Calculated properties

In experiments on PbCl2 (Pnma), the band gap is 4.88 eV (orthorhombic, 298 K).
Task: estimate the optB86b-vdW result for cotunnite (lead dichloride) (Pnma).
Answer: calculated minimum direct band gap 3.87 eV

Q: What does LC-ωPBE give for cubic Cs$_{2}$SnI$_{6}$ (cesium hexaiodostannate(IV)) (Fm$\bar{3}$m) (r2SCAN+rVV10 optimized structure)?
A: The calculated band gap E$_{g}$ is 5.20 eV.

As measured, TaC (Fm-3m) has a C44 of 190 GPa (B1, single crystal, neutron data).
Task: estimate the PBEsol result for rock-salt TaC (Fm-3m).
Answer: elastic stiffness c33 784 GPa, elastic stiffness c44 184 GPa and elastic stiffness c66 184 GPa

When Tl2Hg3Se4 (C2/c) is measured, the volume is 27.26 Å³/atom (293 K, diffraction).
Q: What does revPBE+D3 give for monoclinic Tl$_{2}$Hg$_{3}$Se$_{4}$ (C2/c)?
A: The V/N is 27.1 Å^3/atom.